Computed values

Bi3Co4La2As in Amm2, #38; r²SCAN (remark: without LO-TO splitting); ω_max(Γ): 295 1/cm
Cu2O in Pn-3m, +3% shear strain between [110] and [001]; LDA (remark: without LO-TO splitting); ω_max(Γ): 701 1/cm [measured: unstrained Cu2O (cuprite, Pn-3m): highest zone-centre phonon = 605 cm⁻¹ (single crystal, infrared reflectance with Kramers-Kronig transformation)]
Rh2MgBaN2 in P4/mmm, #123; r²SCAN (remark: without LO-TO splitting); ω_max(Γ): 825 1/cm
MnP-type NiGe, -1% uniaxial strain parallel to [001]; HSE (remark: without LO-TO splitting); ω_max(Γ): 278 1/cm
SnMgPAs in I212121, #24; PET-MAD-S 1.6 (machine-learned potential) (remark: without LO-TO splitting); ω_max(Γ): 332 1/cm
AlSc2N3 in I4/mmm, #139, +0.75% uniaxial strain parallel to [001]; r²SCAN (remark: without LO-TO splitting); ω_max(Γ): 728 1/cm
KRbLaYTe4 in P2/m, +0.8% biaxial strain in the (001) plane; HSE (remark: without LO-TO splitting); ω_max(Γ): 163 1/cm
AgYLaSc in P4mm, #99; optPBE-vdW (remark: without LO-TO splitting); ω_max(Γ): 157 1/cm
Ta2ZnN4 in Fd-3m, #227; GGA-PBEsol (remark: without LO-TO splitting); ω_max(Γ): 742 1/cm
Ga5P4Sb in Imm2, +1% biaxial strain in the (100) plane; HSE (remark: without LO-TO splitting); ω_max(Γ): 375 1/cm
Ag2SrSe2 in I4/mmm, #139; GGA-PBEsol (remark: without LO-TO splitting); ω_max(Γ): 170 1/cm
Mg3HgS2Se2 in R3m, on the lattice of Cd3HgS2Se2; SevenNet-0 (machine-learned potential) (remark: without LO-TO splitting); ω_max(Γ): 301 1/cm
BaCa2P2 in P-3m1, +3% uniaxial strain along [11-20], other dimensions held; r²SCAN (remark: without LO-TO splitting); ω_max(Γ): 236 1/cm
GaAgSc2 in P4/mmm, #123; SG4 (remark: without LO-TO splitting); ω_max(Γ): 243 1/cm
Cd4PbS3Te2 in R3m, on the lattice of Cd4HgS3Te2; r²SCAN (remark: without LO-TO splitting); ω_max(Γ): 309 1/cm
SnHgK2SSe3 in Cm, #8; GGA-PBEsol (remark: without LO-TO splitting); ω_max(Γ): 300 1/cm
B1 AlN, biaxially strained by -3.6% in the (001) plane; GGA-PBEsol (remark: without LO-TO splitting); ω_max(Γ): 611 1/cm [measured: AlN (F-43m): highest zone-centre phonon = 646 cm⁻¹ (film, infrared spectroscopic ellipsometry)]
Zn2Ag4CaSr5 in C2/m, #12; r²SCAN (remark: without LO-TO splitting); ω_max(Γ): 154 1/cm
InScTe2 in P63/mmc, #194; GGA-PBEsol (remark: without LO-TO splitting); ω_max(Γ): 251 1/cm
RuCrZrTa in P4mm, #99; HSE (remark: without LO-TO splitting); ω_max(Γ): 266 1/cm
TaHfO4 in I41md, #109, in the HfVO4 lattice; PET-OMat-S (machine-learned potential) (remark: without LO-TO splitting); ω_max(Γ): 763 1/cm
MoVN in P4/nmm, #129; HISS (remark: without LO-TO splitting); ω_max(Γ): 673 1/cm
PtK2Te2 in Cmc21, #36; GGA-PBEsol (remark: without LO-TO splitting); ω_max(Γ): 186 1/cm
SnGe3S2Se2 in R3m, #160; PET-OMAD-S (machine-learned potential) (remark: without LO-TO splitting); ω_max(Γ): 250 1/cm